crystal  symmetry  theory  result  lab value
Na2LiSb  P6_3/mmc  HSE06  theoretical band gap 1.33 eV  -
AgAsS2  P21  PBE  volume 23.2 Å³ per atom  AgAsS2 (R-3): volume 21.44 Å³/atom (diffraction)
LuBiO2Se  P2_1/m  HSE06+D3  theoretical least direct gap 3.31 eV; density 9.13 g/cm³  -
AlSbSiO6  P312  r²SCAN  volume 9.1 Å³ per atom  -
Li3Mn2NiP3  P4/nmm  r²SCAN  formation energy -0.72 eV per atom  -
Cs2PbMo2O8  P-3m1  HSE06  theoretical band gap 4.93 eV  -
Li5AlO4  Pmmn  HSE06  theoretical band gap 6.78 eV  -
Li3Sr5Ag  I4mm  PBE  net magnetic moment 0.00 μB per atom  -
Cs2Pd3Se5  P-6m2  HSEsol  volume 29.5 Å³ per atom  -
Cs2CuAuCl6  I4/mmm  HSE06 with spin-orbit coupling  excess of the least direct gap over the band gap by HSE06 with spin-orbit coupling 0.05 eV; narrowing of HSE06's band gap by spin-orbit coupling -0.04 eV  -
Mn3Co  Immm  r²SCAN  bulk modulus 113 GPa  -
rutile TiO2  P42/mnm  r2SCAN+rVV10  density 4.28 g/cm³; cohesive energy 6.91 eV/atom  density 4.26 g/cm³ (rutile, white pigment), cohesive energy 6.6 eV per atom (rutile)
Tl3MgOF5  I4mm  r²SCAN  volume 15.8 Å³ per atom  -
MnCuAs  Amm2  r²SCAN  volume 16.6 Å³ per atom  -
Y4Te3Se3  R3m  r2SCAN+D4  formation energy -1.85 eV per atom  -
Cs2NaInCl6  Fm-3m  r2SCAN+rVV10  volume 28.6 Å³ per atom  -
Ba2AlTaO6  Fm-3m  HSE06  theoretical least direct gap 5.18 eV  -
MnGe4Te5  Cm  r²SCAN  largest atomic moment 4.43 μB; magnetisation 0.00 T; lead of parallel spins over the best other order -34 meV per magnetic atom  -
Rb2CuInBr6  P2_1  HSEsol  volume 32.4 Å³ per atom  -
Ti7Rh9  Pm-3m  PBE  formation energy -0.67 eV per atom  -
Rb2PtAs2  P2_1/c  r²SCAN  formation energy -0.49 eV per atom  -
Ba5SrSi2O10  Fmm2  r²SCAN  net magnetic moment 0.00 μB per atom  -
K4Mn3FeTe8  C2  r²SCAN  theoretical band gap 0.00 eV  -
KMo3S3  P6_3/m  r2SCAN+rVV10  energy above competing phases -80 meV/atom  -
LaScIr  P4/nmm  PBE  density 8.65 g/cm³; energy above competing phases 9 meV/atom; cohesive energy 5.92 eV/atom; states at Fermi level 1.26 per eV per atom  -
TlPbI3  Cmcm  an optimally tuned hybrid (PBE-based, with a spin-orbit correction)  theoretical excess of the least direct gap over the band gap, by the optimally tuned hybrid 0.00 eV  -
CoCl2·2H2O  Immm  r²SCAN  largest atomic moment 2.46 μB; magnetisation 0.00 T; lead of parallel spins over the best other order -95 meV per magnetic atom  CoCl2(H2O)2 (C2/m): ordered moment 3.3 μB (for Co); CoH4(ClO)2 (C2/m): saturation moment per atom 0.3333 μB (in a saturating field, 4 K, magnetization)
TlYSn2S4  R3m  r²SCAN  formation energy -1.05 eV per atom  -
Sc2CSe  P63/mmc  r2SCAN+rVV10  theoretical band gap 0.00 eV  -
K2LiLuBi2  P-4m2  HSE06  theoretical least direct gap 1.76 eV  -
BaB2O3F2  P321  PBE  density 4.50 g/cm³; energy above competing phases 55 meV/atom; cohesive energy 6.16 eV/atom  -
(NH4)2S4  I-42d  r2SCAN+rVV10  theoretical least direct gap 2.50 eV  -